When TlCuSe in Pnma (temperature: 300) is calculated with Boltzmann equation in PET-MAD, on a structure that the potential relaxed and DFT didn't, the mean lattice thermal conductivity at 300 K by the Boltzmann equation in a learned potential is 0.66 W/(m K), the lattice thermal conductivity in its best direction at 300 K by the Boltzmann equation in a learned potential is 0.83 W/(m K), the lattice thermal conductivity in its worst direction at 300 K by the Boltzmann equation in a learned potential is 0.41 W/(m K), the ratio of the best direction's lattice thermal conductivity to the worst's at 300 K by the Boltzmann equation in a learned potential is 2.02, the mean lattice thermal conductivity with one isotope of each element at 300 K by the Boltzmann equation in a learned potential is 0.67 W/(m K) and the mean width of the phonons, as a share of their frequency, at 300 K by the Boltzmann equation in a learned potential is 6.4 %. In experiments on TlCuSe (P4/nmm), the thermal conductivity is 0.7 W/(m K) (polycrystal, 295 K, laser flash with Dulong-Petit heat capacity).

When Tl₄SeCl₂ in I4̄2d, #122 is calculated with r2SCAN+rVV10, the hole mass in the heaviest direction is 2.55 mₑ, the holes' distance to the next band at their edge is 0.00 eV, the electrons' least distance to the next band, among the states near their edge is 0.55 eV, the holes' least distance to the next band, among the states near their edge is 0.00 eV and the mean mass of the heavier carrier is 0.85 mₑ.

We ran r²SCAN on PtRb₂ in Fm3̄m, #225 and found that its volume is 40.4 Å³ per atom.

When SbS₂ in C2/m, #12 is calculated with r2SCAN+rVV10, the lowest optical vibration at Γ is 37 cm⁻¹, the highest vibration at Γ, with the longitudinal shift is 475 cm⁻¹ and the mean frequency of the polar vibrations is 37 cm⁻¹.

We ran r²SCAN on Mg5CuHg3 in I4mm and found that its volume is 19.5 Å³ per atom.

We ran r²SCAN on ThTe in Pm3̄m, #221 and found that its phonon-limited resistivity at 300 K along the best direction in r2SCAN is 8.54 μΩ cm, its ratio of the highest to the lowest resistivity by direction in r2SCAN is 1, its phonon-limited resistivity at 77 K by Ziman's formula in r2SCAN is 1.68 μΩ cm, its rise of the phonon-limited resistivity with temperature at 300 K in r2SCAN is 0.35 % per K, its Drude lifetime of the electrons at 300 K is 30.9 fs and its plasma energy in r2SCAN is 4.31 eV.

When NaCa4Ta3S12 in I-42d is calculated with r2SCAN with independent particles and HSE06's gap, the electronic permittivity by independent particles is 4.95, the Abbe number is 10.8, the spread of the onset of absorption between polarisations is 0.07 eV, the limiting solar efficiency of a film 500 nm thick is 2.1 % and the absorption coefficient at 589 nm is 0.00 per μm.

When Nb₃SbS₆ in P6₃/mcm, #193 is calculated with r²SCAN, the volume is 20.3 Å³ per atom.

We ran a learned potential, quasi-harmonic to first order, on a structure that the potential relaxed and DFT didn't on AlVB₄ in Immm, #71 and found that its mean linear thermal expansion at 300 K by a learned potential is 7.6 10⁻⁶/K, its mean linear thermal expansion from 300 to 1000 K by a learned potential is 9.9 10⁻⁶/K, its mean Grüneisen parameter at 300 K by a learned potential is 1.61, its thermal pressure coefficient at 300 K by a learned potential is 4.94 MPa/K, its thermal expansion along a at 300 K by a learned potential is 5.5 10⁻⁶/K and its thermal expansion along b at 300 K by a learned potential is 4.7 10⁻⁶/K.

We ran DD-r2SCANH with spin-orbit coupling on CsZnP in P4/nmm and found that its excess of the least direct gap over the band gap by DD-r2SCANH is 0.00 eV.

We ran GGA-PBEsol on SnRh₂Lu in I4/mmm, #139 and found that its density is 12.17 g/cm³ and its states at Fermi level is 0.32 per eV per atom.

We ran r²SCAN on HgNaF₃ in R3c, #161 and found that its volume is 14.7 Å³ per atom.

We ran a calculation of effective masses (r2SCAN on HSE06's structure, without spin-orbit coupling) on Cd₃LiKO₄ in Cm, #8 and found that its mean hole mass is 3.04 mₑ, its density-of-states mass of the electrons is 0.28 mₑ, its electron mass in the lightest direction is 0.27 mₑ, its electron mass in the heaviest direction is 0.31 mₑ, its electrons' distance to the next band at their edge is 3.91 eV and its density-of-states mass of the holes is 4.02 mₑ.

When InZn₄Cu₃Pd₂ in R3m, #160 is calculated with r²SCAN, the formation energy is -0.25 eV per atom.

We ran r²SCAN on HfCuTlSe₃ in Cmcm, #63 and found that its magnetic moment is 0.00 μB per atom.

We ran r²SCAN on ScVC2 in P-6m2 and found that its magnetic moment is 0.00 μB per atom.